Calculated properties

When TiMoS2Te2 (P3m1) is calculated with mBEEF, the DOS within ~0.4 eV of EF is 0.335 states/eV per atom. When TaCo2 (Fd-3m) is calculated with PBEsol+DMFT, the largest paramagnetic-state d-shell local moment at long times is 0.235 Bohr magnetons, the max. instantaneous d moment is 1.476 Bohr magnetons and the quasiparticle mass enhancement is 1.361. We ran PET-OMAD-S (machine-learned potential) on Ta3W3Au2 (R-3) (2 + 2 superlattice) and found that its VRH shear modulus G is 65.33 GPa, its Hill-averaged Young's modulus is 179.2 GPa, its VRH Poisson's ratio is 0.372, its longitudinal wave speed cL in a polycrystal is 4.143 km s⁻¹, its transverse elastic wave velocity in the polycrystal is 1.872 km s⁻¹ and its Debye characteristic temperature from elastic data is 246.5 K. We ran GGA-PBEsol on Zn2Cd2SeTe3 (R3m) (4 + 4 superlattice) and found that its crystallographic density Dx is 5.743 g cm⁻³, its mean NN distance is 2.638 Å, its a-axis length is 4.361 Å, its c lattice constant is 86.10 Å, its mean nearest-neighbour (NN) distance of cadmium for a coordination number of 4 is 2.737 Å and its mean nearest-neighbour (NN) distance of zinc for a coordination number of 4 is 2.625 Å. We ran WC on ordered SrPt2Sn0.5Ge0.5Si (P-4m2) (m/n superlattice, m = 1, n = 1) (remark: doubtful: the cells may differ in a second way, such as a distortion that only some of them made, so their differences needn't come from the stated change) and found that its DOS within ~0.4 eV of EF is 0.459 states/eV per atom. We ran rSCAN on TiNbMoRu4Ag (P4/mmm) (1 + 1 superlattice) and found that its DOS within ~0.4 eV of EF is 0.517 states/eV per atom. When a two-dimensional (2D) nanosheet of CrSCl (2L, θ = 180°, Cl atop Cr) is calculated with r2SCAN+rVV10+SOC (remark: doubtful), the valence band maximum below the vacuum level is 7.0 eV. We ran r²SCAN on RuNi (P4/nmm) and found that its DOS within ~0.4 eV of EF is 1.314 states/eV per atom. When Zr4Mn3Rh (P4/mmm) is calculated with r²SCAN, the calculated E_gap is 0.0 eV. We ran GGA-PBEsol on Zr3CuAuIn (P4/mmm) (m/n superlattice, m = 1, n = 1) and found that its enthalpy of formation is -0.4 eV/atom. When ordered Al0.5Ga0.5N (P3m1) (m/n superlattice, m = 3, n = 3) is calculated with DFT-LDA, the calculated E_gap is 2.7 eV. When Cs2MnCdBr6 (P-3m1) (m/n superlattice, m = 1, n = 1) is calculated with LDA+SOC, the total magnetic moment per atom is 0.5 μB per atom. When LaAg2Al2 (I4/mmm) is calculated with PET-OMat-S (machine-learned potential), the bulk modulus is 74 GPa. We ran r²SCAN on HgGeBi2 (I-42d) and found that its volume is 35 A^3/atom. We ran GGA-PBEsol on BeHgSiGeAs4 (P2) (2 + 2 superlattice) and found that its enthalpy of formation is 0.0 eV/atom. When NbVRu4Zn2 (P4/mmm) (m/n superlattice, m = 2, n = 2) is calculated with AM05, the calculated E_gap is 0.0 eV. When HfCoB3 (Cmcm) is calculated with GGA-PBEsol, the volume is 9 A^3/atom. When CaIrPtGe2 (P4/nmm) is calculated with HSE12s, the calculated E_gap is 0.0 eV. When PdPtSe4 (Pca2_1) (m/n superlattice, m = 2, n = 2) is calculated with GGA-PBEsol, the DOS within ~0.4 eV of EF is 0.586 states/eV per atom. When omega-Ta is calculated with vdW-DF-cx, the DOS within ~0.4 eV of EF is 1.034 states/eV per atom. Experimentally, Mn0.5Cr0.5O2 (alloy, orthorhombically distorted rutile, CaCl2 type, Pnnm) has a saturation moment per atom of 0.107 μB. When CrMnO4 (Cmcm) is calculated with GGA-PBEsol (remark: not the ground state), the total magnetic moment per atom is 0.8 μB per atom. When Hf3Ti3Te4Se2 (R32) (m/n superlattice, m = 1, n = 1) is calculated with revTPSS (remark: doubtful: it includes the strain energy of another functional's geometry), the enthalpy of formation is -0.9 eV/atom. Experimentally, InS (Pnnm) has a volume of 23.29 Å³/atom (diffraction). When InS (Pnnm) is calculated with PBEsol+D3 (remark: doubtful: it relaxed to a cell whose proportions differ from the given one's by over 8%), the volume is 22 A^3/atom. We ran PET-OMat-S (machine-learned potential) on ordered NiZn0.5Hg0.5Ga (Pmmm) (m/n superlattice, m = 1, n = 1) and found that its enthalpy of formation is -0.1 eV/atom. When TaC (Fm-3m) is measured, the shear modulus is 216 GPa (room-temperature experiment of Brown et al. 1966), the Young's modulus is 560 GPa, the C11 is 595 GPa (B1, single crystal, ultrasonics), the C12 is 150 GPa (B1, single crystal, neutron data), the C44 is 190 GPa (B1, single crystal, neutron data) and the Poisson's ratio is 0.24 (experiment of Brown et al. 1966). We ran PET-OMAD-S (machine-learned potential) on rock-salt TaC (Fm-3m) and found that its VRH shear modulus G is 156.3 GPa, its Hill-averaged Young's modulus is 400.9 GPa, its c11 is 663.2 GPa, its c12 is 129.3 GPa, its c44 is 107.5 GPa and its VRH Poisson's ratio is 0.282. We ran r²SCAN on Nb4FeCu (P4/mbm) (2 + 2 superlattice) and found that its calculated E_gap is 0.0 eV. We ran MACE-MPA-0 (machine-learned potential) on VWNi8 (Pmmn) (m/n superlattice, m = 2, n = 2) and found that its enthalpy of formation is -0.1 eV/atom. We ran r²SCAN on ZrNbGa (P4/nmm) and found that its enthalpy of formation is -0.5 eV/atom. We ran AM05 on LiLaCu2P2 (P-3m1) and found that its DOS within ~0.4 eV of EF is 0.111 states/eV per atom. We ran HSE on YAgSi (P63/mmc) and found that its DOS within ~0.4 eV of EF is 0.267 states/eV per atom. We ran HSE on a two-dimensional (2D) nanosheet of Mn2SSe2 (bilayer, 180° twist, Se on top of Se) and found that its calculated E_gap is 0.0 eV. When CaO (Fm-3m) is measured, the refractive index is 1.837 (single crystal, at 589 nm, 298 K). We ran G0W0+BSE on CaO and found that its Eb^exc of the direct-exciton ground state is 0.594 eV, its E_opt (first bright exciton) is 5.968 eV and its index of refraction at 589 nm (excitons included) is 1.885.